According to PBEsol, ordered K0.5Na0.5GeH3 (Pm) (remark: doubtful: the cell and its end members may not have kept one structure) has an energy of mixing ΔE_mix (reference states: KGeH3 and NaGeH3, both in space group P21/m) of 10.52 meV atom⁻¹.

According to HSE06+D3(BJ), ordered Bi2S0.5Se0.5Te2 (Cm) has a theoretical band gap of 1.16 eV.

At the optB86b-vdW level, BaAuZn3 (I4mm) shows a cell volume per atom of 22.1 Å3/atom.

At the PBEsol level, SnSTe (I212121) (ε = -3% along [100], all other strain components zero) (remark: without LO-TO splitting) shows a maximum zone-center phonon frequency (no LO-TO splitting) of 315 1/cm.

According to r²SCAN+SOC, Pb3SnS4 (P4/mmm) has an E_form of -0.52 eV atom⁻¹.

According to r²SCAN+rVV10, V2Mn3Al (Cmmm) (uniaxial strain ε = +0.8% along [100]) (remark: doubtful) has a density of electronic states g(E) within roughly 0.2 eV on either side of the Fermi level of 0.337 states/eV per atom, a spin polarization P close to the Fermi level of 53.82 % and a highest spin moment of any atom of 3.158 Bohr magnetons.

At the HSE06 level, ordered Ga0.25Sc0.25In0.5N (Cm) ((100) in-plane biaxial strain of -2%) shows a longest N–neighbour distance in the first coordination sphere of 2.324 Å and a (100) out-of-plane strain of 0.993 %.

At the HSE06 level, ScRh2NiB (P4/mmm) ((110) in-plane biaxial strain of -1.5%) shows a theoretical band gap of 0.00 eV.

According to vdW-DF3-opt2, WMoSn (I4/mmm) (+1% biaxial strain in the (001) plane) has a theoretical band gap of 0.00 eV.

At the r²SCAN+D3(BJ) level, ordered MgCl0.5I1.5 (Pm) shows a cell volume per atom of 31.9 Å3/atom.

According to r²SCAN, AcAgOSe (P4/nmm) has an E_form of -2.22 eV atom⁻¹.

At the r²SCAN50 level, Ga2Al2BAs5 (R3m) ((10-10) in-plane biaxial strain of +0.5%) shows a theoretical band gap of 3.04 eV.

At the GW (G0W0@PBEsol) level, t-ZrO2 (+2% biaxial strain in (100), no Poisson relaxation) shows a theoretical smallest valence-to-conduction band gap at the same k-point of 5.706 eV. Experiment gives ZrO2 (tetragonal, P42/nmc) a smallest direct gap of 5.87 eV (film, nanostructure, 5 nm layers in Al2O3 nanolaminate, Al2O3 absorption subtracted, optical transmission and reflection).

According to MACE-MPA-0 (machine-learned potential), ordered Hg0.75Zn0.25Se0.25Te0.75 (Pm) has a min. optical phonon freq. at Γ (imag. as negative) of 20.05 1/cm.

According to r²SCAN, TaAu (P21/m) (on the lattice of VAu) (remark: doubtful) has a density of electronic states g(E) within roughly 0.2 eV on either side of the Fermi level of 0.650 states/eV per atom.

At the SOGGA11-X level, Cs3PS4 (I-43m) shows a theoretical smallest valence-to-conduction band gap at the same k-point of 5.392 eV.

According to GAM, ordered Mg0.25Zn0.75Se0.75Te0.25 (Amm2) (+3% biaxial strain in (001), no Poisson relaxation) has a strain energy of 12.55 meV atom⁻¹ and a direction-averaged in-plane stress σ_ip (positive for tension) of 2.450 GPa.

At the r²SCAN+D3(BJ) level, BaSbAs (P3m1) shows a density of electronic states g(E) within roughly 0.2 eV on either side of the Fermi level of 0.190 states/eV per atom.

At the Stillinger-Weber (force field) level, Zn3S2Se (P3m1) (+1.5% biaxial strain in the (0001) plane) shows a cell volume per atom of 21.2 Å3/atom.

At the PET-OMat-S (machine-learned potential) level, Ge5SSe2Te2 (R3m) (+1% biaxial strain in the (0001) plane) shows a strain energy of 1.017 meV atom⁻¹ and a direction-averaged in-plane stress σ_ip (positive for tension) of 0.648 GPa.

According to BEEF-vdW, GaBr2I (P-1) (at a pressure of 4 GPa) (remark: without LO-TO splitting) has a maximum zone-center phonon frequency (no LO-TO splitting) of 305 1/cm.

At the BEEF-vdW level, Rb2ZnO2 (Ibam) shows a theoretical smallest valence-to-conduction band gap at the same k-point of 1.945 eV.

According to r²SCAN+D3(BJ), I2Cl (P1) has a theoretical band gap of 1.71 eV.

At the PBEsol+SOC level, SrLaIr2P2 (P-3m1) (remark: doubtful: it includes the strain energy of another functional's geometry) shows an E_form of -1.00 eV atom⁻¹.

According to r²SCAN, zinc-blende InP ((110) in-plane biaxial strain of -0.75%) has a crystallographic density D_x of 4.750 g/cm^3, a ⟨d_NN⟩ of 2.545 Å, a distance from phosphorus to the closest atom in its first coordination shell of 2.545 Å, a longest P–neighbour distance in the first coordination sphere of 2.552 Å and a (110) out-of-plane strain of 0.519 %. As measured, unstrained InP (F-43m) has a density of 4.787 g/cm³ (300 K).

At the LDA level, Ga4AlP4Sb (Imm2) (-2% biaxial strain in the (001) plane) shows a cell volume per atom of 20.7 Å3/atom.

At the HSE06 level, GaAl2B2N5 (Cm) shows a min. optical phonon freq. at Γ (imag. as negative) of 183.3 1/cm.

At the HSE06 level, InN (F-43m) shows a cell volume per atom of 15.5 Å3/atom. When InN (P63mc) is measured, the volume is 15.39 Å³/atom (diffraction).

At the r²SCAN+D4 level, KRbSrZn2Se4 (Cm) shows a m_e* of 0.25 m₀.

According to AM05+U, FeAlF5 (Immm) has a theoretical band gap of 3.59 eV.

According to SCAN, Ti2Mo2Se5Te3 (P3m1) (+3% biaxial strain in the (0001) plane, other dimensions held) has a density of electronic states g(E) within roughly 0.4 eV on either side of the Fermi level of 0.319 states/eV per atom.

At the HSE06+BSE level, hexagonal LiO ((11-20) in-plane biaxial strain of +2%) shows a binding energy E_bind of the lowest momentum-direct exciton of 2.561 eV.